matlockite-type BaFI, +1.6% [100] uniaxial strain, lateral dimensions fixed by mBJ (remark: doubtful) → hole mass (harmonic mean over directions) 1.216 m_e
2H-GaAs by SevenNet-0 (machine-learned potential) (remark: without LO-TO splitting) → highest zone-center phonon 220 cm-1 [observed: GaAs (P63mc): highest zone-centre phonon 267 cm⁻¹ (nanostructure, Raman scattering at room temperature)]
Bi2TeI (space group R-3m) by HSE06+D3(BJ) (remark: doubtful: the step to a band edge, which was taken from another method's bands, may not hold here) → theoretical smallest direct gap 0.211 eV
BaAl2ZrO6 (space group P21/m) by DFT-LDA → electron effective mass 0.68 m_e
InAlSb2 (space group P-4m2) by PET-MAD-S 1.6+D3(BJ) (machine-learned potential) → volume 31.6 Å³/atom
ordered Zr0.75Hf0.25O2 (space group P-4m2), under biaxial strain of +2.25% in the (001) plane by GGA-PBEsol → volume 11.4 Å³/atom
Fe2Co2PdNi3 (space group Pmm2) by r2SCAN meta-GGA → density of states within about 0.2 eV of the Fermi level 0.556 states/eV per atom, spin polarisation near the Fermi level -53.91 %, largest spin moment on one atom 3.170 μB
Li2TiO3 (space group C2/m), C2/m order with 39% unlike pairs by GGA-PBE → density 2.975 g/cm³, mean distance to the nearest neighbour 1.901 Å, lattice constant a 5.174 Å, lattice constant b 9.224 Å, lattice constant c 10.27 Å, β of the conventional cell 90.18 ° [observed: Li2TiO3 (C2/c): density 3.43 g/cm³]
1T-HfSe2 (space group P-3m1), +3% equibiaxial strain in (0001), other strain components zero by DFT-LDA → energy relative to the unstrained cell 17.10 meV/atom, mean in-plane stress, positive in tension 4.068 GPa, hole mass (harmonic mean over directions) 0.433 m_e
ordered In0.6Ga0.4P0.6As0.4 (space group R3m), at a pressure of 3 GPa by GGA-PBEsol → volume 23.3 Å³/atom
rocksalt CaS (space group Fm-3m), at a pressure of 0.5 GPa by GGA-PBE → volume 23.1 Å³/atom [observed: CaS (Fm-3m) at ambient pressure: volume 23.03 Å³/atom (diffraction)]
ZrNbCSi (space group R3m) by rSCAN → theoretical band gap 0.00 eV
ordered Rb0.5Li0.5TaO3 (space group R32), at a pressure of 5 GPa by GGA-PBEsol → hole mass (harmonic mean over directions) 1.817 m_e
Mg2ZnO3 (space group Pmmm) by mBJ → theoretical band gap 4.26 eV
CaCl2 (space group R-3m) by PBE+D3(BJ) (remark: without LO-TO splitting) → highest zone-center phonon 229 cm-1
rocksalt TlBr by WC → theoretical smallest direct gap 2.197 eV [observed: TlBr (CsCl structure, Pm-3m): smallest direct gap 3.02 eV (4.2 K, X6+ to X6-)]